{"formula": "Ga4Al4N7P", "sg": "Cm", "xc": "MACE-MPA-0+D3(BJ) (machine-learned potential)", "elastic Debye temperature [K]": 614.5}
{"formula": "MoCrC2Se2", "sg": "P2/m", "xc": "LDA", "formation energy [eV per atom]": 0.57}
{"formula": "HfGeO4", "sg": "Pmmn", "xc": "PBEsol", "lowest optical phonon at the zone centre (negative if imaginary) [cm⁻¹]": -138.9}
{"formula": "KLaHfTiO6", "sg": "F-43m", "case": "at a pressure of 6 GPa", "xc": "r2SCAN+rVV10", "remark": "doubtful", "electron effective mass [electron masses]": 0.64}
{"formula": "TiNbVN3", "sg": "P3m1", "case": "under biaxial strain of -1.6% in the (11-20) plane", "xc": "PBE", "lattice constant a [Å]": 2.848, "lattice constant c [Å]": 8.092, "density [g/cm³]": 6.746, "mean distance to the nearest neighbour [Å]": 2.104, "shortest distance from Ti to its first shell of neighbours [Å]": 2.129, "longest distance from Ti to its first shell of neighbours [Å]": 2.143}
{"formula": "γ-Ge3N4", "sg": "Fd-3m", "xc": "PBEsol", "volume [Å³ per atom]": 10.0}
{"formula": "PbSnTe2", "sg": "Pmma", "case": "+1% biaxial strain parallel to (001), zero out-of-plane strain", "xc": "WC", "remark": "doubtful", "density of states within about 0.2 eV of the Fermi level [states/eV per atom]": 0.092}
{"formula": "Ag3SI", "sg": "R32", "xc": "PBE", "volume [Å³ per atom]": 24.8, "observed": "Ag3SI (R3): volume 23.06 Å³/atom (diffraction)"}
{"formula": "19H-SiC", "case": "under biaxial strain of +2% in the (10-10) plane", "xc": "PET-OMat-S+D3(BJ) (machine-learned potential)", "volume [Å³ per atom]": 10.6, "observed": "unstrained SiC (P3m1): volume 10.34 Å³/atom (diffraction)"}
{"formula": "VMoN2", "sg": "P-3m1", "case": "under biaxial strain of +1.2% in the (0001) plane", "xc": "PBEsol", "volume [Å³ per atom]": 9.3}
{"formula": "half-Heusler TaFeSb", "xc": "CHGNet 0.3.0 (machine-learned potential)", "volume [Å³ per atom]": 17.9}
{"formula": "In2Te5", "sg": "I4/m", "xc": "PBE", "remark": "doubtful", "electron effective mass [electron masses]": 0.33}
{"formula": "CdZnTeSe", "sg": "R3m", "xc": "HSE06@PBE", "calculated band gap [eV]": 1.54}
{"formula": "pyrite-type PtSb2", "xc": "LDA", "volume [Å³ per atom]": 21.9, "observed": "volume 22.28 Å³/atom (diffraction)"}
{"formula": "ZrTiVSi3", "sg": "Amm2", "case": "+1.5% [001]/[010] shear strain", "xc": "PBE", "density of states within about 0.2 eV of the Fermi level [states/eV per atom]": 0.476}
{"formula": "B2 LuAu", "xc": "LDA", "density of states within about 0.2 eV of the Fermi level [states/eV per atom]": 0.480, "mean Fermi velocity [10⁵ m/s]": 7.032}